compound & space group & system & functional & K$_0$ [GPa] & experiment \\
\hline
trigonal TiSiC$_2$ & P3m1, #156 & - & PBEsol & 180 & - \\
cubic CoCuIn$_2$ & Fm$\bar{3}$m, #225 & - & PBEsol & 127 & - \\
trigonal ScYAlN$_3$ & P3m1, #156 & - & PBEsol & 203 & - \\
matlockite-type SrFBr & P4/nmm, #129 & - & PET-OMAD-S (machine-learned potential) & 43 & bulk modulus 51 GPa \\
CsCl-type ScRu & - & - & r²SCAN & 151 & - \\
hexagonal TaNbC$_2$ & P$\bar{6}$m2, #187 & - & PBEsol & 298 & - \\
AlB2-type VB2 & P6/mmm & - & PBEsol & 299 & bulk modulus 262 GPa (high-pressure X-ray diffraction) \\
tetragonal YGaN$_2$ & P$\bar{4}$m2, #115 & - & PBEsol & 138 & - \\
C14 ZrOs$_2$ & - & - & PBEsol & 289 & - \\
tetragonal YCo$_2$Si$_2$ & I4/mmm, #139 & - & PET-OMAD-S (machine-learned potential) & 149 & - \\
tetragonal TaMo$_2$ & I4/mmm, #139 & - & r²SCAN & 253 & - \\
w-BN & P63mc & +3% shear strain between [1-100] and [0001] & PBEsol & 386 & unstrained BN (wurtzite, P63mc): bulk modulus 400 GPa (300 K) \\
silicon-I & - & - & PET-OMAD-S (machine-learned potential) & 88 & bulk modulus 97.9 GPa (diamond anvil XRD) \\
PbMgSeTe & R3m & - & PET-OMAD-S (machine-learned potential) & 49 & - \\
tetragonal Ta$_3$Mo & P4/mmm, #123 & - & EAM (force field) & 204 & - \\
rock-salt cadmium oxide & - & - & LDA & 163 & bulk modulus 147 GPa (powder, high-pressure X-ray diffraction) \\